Simulation summary

HSE06 with spin-orbit coupling where it matters, at 300 K gives SnO [Cmce, orthorhombic] a valence-band DOS effective mass md* from HSE06 of 1.64 mₑ. r2SCAN meta-GGA predicts that WSrN3 [P1, triclinic] has an a-axis lattice thermal conductivity at 300 K (r2SCAN, phonon BTE) of 9.42 W/mK, a b-axis lattice thermal conductivity at 300 K from the Boltzmann transport equation with r2SCAN of 5.27 W/mK, a c-axis lattice thermal conductivity at 300 K from the Boltzmann transport equation with r2SCAN of 5.15 W/mK, a MFP below which phonons contribute 50% of κ_lat at 300 K (r²SCAN, BTE) of 33.2 nm, an average LTC at 300 K excluding isotope scattering, from r2SCAN Boltzmann transport calculations of 6.97 W/mK and a fractional four-phonon contribution to the inverse lifetime of heat-carrying phonons at 300 K from Boltzmann transport theory at the r2SCAN level of 7.7 %. DFT (PBEsol) gives the (116) surface of Sr4CdTl3 [I4/mmm] a surface formation energy of 0.65 J/m2. HSE06 hybrid DFT gives SnIn2ZnO6 [R3, rhombohedral] a calculated E_gap of 2.97 eV. r2SCAN meta-GGA gives Ca5Si2N6 [C2/c, monoclinic] a V/N of 14.2 Å³ per atom. Experiment gives Ca5Si2N6 (C2/m) a volume of 14.34 Å³/atom (293 K, diffraction). r2SCAN meta-GGA predicts that Ta6Mo [C2/m] has a magnetic moment of 0.00 Bohr magnetons per atom. HSE06 hybrid DFT predicts that Sn5Te6 [C2/m, monoclinic] (temperature: 300) (remark: without scattering by electrons; metallic, and in good metals electrons carry most of the heat; the lattice part leaves out scattering by electrons, so may be too high) has a HSE06 BTE lattice thermal conductivity κL in the best-conducting direction at 300 K of 1.30 W/mK, a HSE06-BTE average κ_lat at 300 K with no isotope scattering of 1.04 W/mK, a κph(300 K) along a from HSE06 Boltzmann transport calculations of 1.10 W/mK, a κL along b at 300 K (BTE, HSE06) of 0.96 W/mK and a HSE06 lattice thermal conductivity κ_lat in the c direction at 300 K from the phonon Boltzmann equation of 1.20 W/mK. r2SCAN+U gives V2Cu2CaO8 [P-1, triclinic] a compression modulus of 75 GPa.